| formula | symmetry | case | functional | V/N [Å³/atom] | measured |
|---|---|---|---|---|---|
| MnGa | Pm-3m | - | DFT-LDA | 12 | - |
| TaAs2 | P6222, no. 180 | at a pressure of 10 GPa | rVV10 | 17 | - |
| CuTi3 | P4/mmm, no. 123 | - | DFT (r2SCAN) | 16 | volume 15.53 Å³/atom (diffraction) |
| PbHfO3 | C2/m | - | DFT (r2SCAN) | 15 | PbHfO3 (Pbam): volume 14.12 Å³/atom (diffraction) |